Computed values

tetragonal Sr2HfTiO6 in P4/mmm, no. 123 (under biaxial strain of +1.5% in the (001) plane) was studied in PBEsol, where its unit-cell edge length a equals 5.728 angstrom, its lattice constant c equals 3.995 angstrom, its density ρ equals 6.303 g/cc, its mean nearest-neighbour distance equals 2.153 angstrom, its shortest Sr nearest-neighbour distance equals 2.845 angstrom and its longest Sr–X distance (X = first-shell neighbor) equals 2.864 angstrom.
Within PET-OMat-S (machine-learned potential), orthorhombic Ta2VC3 in Immm, no. 71 (under biaxial strain of -1.5% in the (100) plane) is found to have an E_strain of 9.047 meV/atom and a ⟨σ∥⟩ (tension positive) of -9.326 GPa.
Zr2N2O in I4/mmm was studied in PBE, where its calculated band gap equals 1.61 eV.
Within LAK, a sheet of TlI is found to have a calculated band gap of 3.22 eV.
RbLiBi2O6 in R3 was studied in PBEsol, where its average volume per atom equals 14.2 Å³ per atom.
Within SCAN, rhombohedral Pd4Al3Pb in R3, no. 146 is found to have an average DOS within approximately ±0.2 eV of the Fermi level of 0.200 states/eV per atom.
Within PBEsol, a nanosheet of ZrSSe (ε_biax = +3% in plane) is found to have a hole conductivity effective mass (directional harmonic mean) of 0.207 m_e, an E_strain of 17.02 meV/atom and an average in-plane stress σ2D (+ tensile, − compressive) of 2.333 N/m.
trigonal Cd2SeTe in P3m1, no. 156 was studied in B3PW91, where its calculated band gap equals 1.29 eV.
Within HSE06@PBE, a nanosheet of Zr3Cl4F2 (uniaxial strain of -0.75% in the sheet plane, transverse to the shortest primitive vector) is found to have a calculated band gap of 1.66 eV.
Within GW (G₀W₀@PBE), hexagonal Al2SeS in P-6m2, no. 187 is found to have a calculated Eg (direct) of 3.291 eV.
tetragonal HfZrO4 in I4_1/a, no. 88 (uniaxially strained by +2.4% along [001], zero transverse strain) was studied in PBEsol, where its mean nearest-neighbour distance equals 2.051 angstrom, its shortest Zr nearest-neighbour distance equals 2.073 angstrom and its longest Zr–X distance (X = first-shell neighbor) equals 2.073 angstrom.
Within PBEsol, tetragonal Li4BaN2 in I4_1/amd, no. 141 is found to have a me* of 0.30 m_e.
Within MACE-MPA-0 (machine-learned potential), tetragonal InPS4 in I-4, no. 82 is found to have an average volume per atom of 25.5 Å³ per atom. When InPS4 (I-4) is measured, the volume is 23.87 Å³/atom (diffraction).
rhombohedral Sc2Y3In3O12 in R3, no. 146 was studied in MACE-MPA-0 (machine-learned potential) (remark: without LO-TO splitting), where its ω_max(Γ) equals 619 cm⁻¹.
Within AM05, ScInN2 in R-3m (remark: doubtful: it includes the strain energy of another functional's geometry) is found to have a ΔEf of -0.82 eV/atom.
Within r2SCAN, a sheet of MoTe2 is found to have an average two-dimensional elastic modulus E2D of 81.91 N/m.
orthorhombic SrGe6N8 in Imm2, no. 44 (constrained to the SrSi6N8 lattice) was studied in PBEsol, where its hole conductivity effective mass (directional harmonic mean) equals 1.186 m_e.
Within PBE, trigonal PdCr2RuP4 in P-3m1, no. 164 ((0001) biaxial strain, ε∥ = +2.4%, ε⊥ = 0) is found to have a mean nearest-neighbour distance of 2.395 angstrom, a shortest P nearest-neighbour distance of 2.341 angstrom and a longest P–X distance (X = first-shell neighbor) of 2.604 angstrom.
tetragonal Al5P2As2Sb in I-4m2, no. 119 (constrained to the Ga5P2As2Sb lattice) was studied in PBEsol (remark: doubtful), where its hole conductivity effective mass (directional harmonic mean) equals 0.422 m_e.
Within optB88-vdW, MnFeCo3Pd3 in Pmmm is found to have a magnetic moment of 1.36 μB/atom.
monoclinic In4Al2P3Sb3 in Cm, no. 8 was studied in PET-OMat-S (machine-learned potential), where its lowest q = 0 optical phonon frequency ν_opt (minus sign if imaginary) equals 31.42 cm⁻¹.
A nanosheet of Bi4SSe5 was studied in r2SCAN, where its E_vac − E_VBM equals 6.15 eV.
trigonal In3GaSe4 in P3m1, no. 156 was studied in MACE-MPA-0+D3(BJ) (machine-learned potential), where its elastic tensor component C44 equals 10.19 GPa.
Within LDA, Sn3Si5 in Cm (-3.6% uniaxial strain along [100]) (remark: doubtful) is found to have an average DOS within approximately ±0.4 eV of the Fermi level of 0.124 states/eV per atom.
Sn3SiC4 in P-43m was studied in RPBE, where its calculated band gap equals 1.65 eV.
Within PET-OMat-S (machine-learned potential), rhombohedral Mo4AlSe8 in R3m, no. 160 (remark: doubtful) is found to have a θD from the mean sound velocity of 307.0 K.
Within GLLB-SC, orthorhombic AgCu3O2 in Cmce, no. 64 is found to have a calculated Eg (direct) of 0.977 eV.
Ga3B3N4P2 in P3m1 (on the lattice of Al3B3N4P2) was studied in rev-vdW-DF2, where its calculated band gap equals 0.00 eV.
Within PBEsol, wolframite-type NiWO4 (uniaxially strained by -3.6% along [001], zero transverse strain) is found to have a largest single-site spin moment (m_max) of 1.487 μB, an E_strain of 15.73 meV/atom and a uniaxial stress σ (positive in tension) of -13.21 GPa. As measured, unstrained NiWO4 (P2/c) has an ordered moment of 2.25 μB (single crystal, for Ni, single-crystal neutron diffraction).
ZrO2 in P42/nmc (+1% biaxial strain in the (001) plane) was studied in HSE06@PBE, where its calculated band gap equals 5.85 eV. Experimentally, unstrained ZrO2 (tetragonal, P42/nmc) has a band gap of 5.8 eV.
Within PBE, monoclinic Al6P2As3Sb in Cm, no. 8 is found to have a unit-cell edge length a of 7.005 angstrom, a lattice parameter b of 12.13 angstrom, a lattice constant c of 6.650 angstrom, a density ρ of 3.352 g/cc, a mean nearest-neighbour distance of 2.445 angstrom and a cell angle beta (conventional cell) of 90.00 deg.
Within SevenNet-l3i5 (machine-learned potential), Mg2Bi in P-6m2 (remark: doubtful: it relaxed to a cell whose proportions differ from the given one's by over 8%) is found to have a lowest q = 0 optical phonon frequency ν_opt (minus sign if imaginary) of -49.71 cm⁻¹.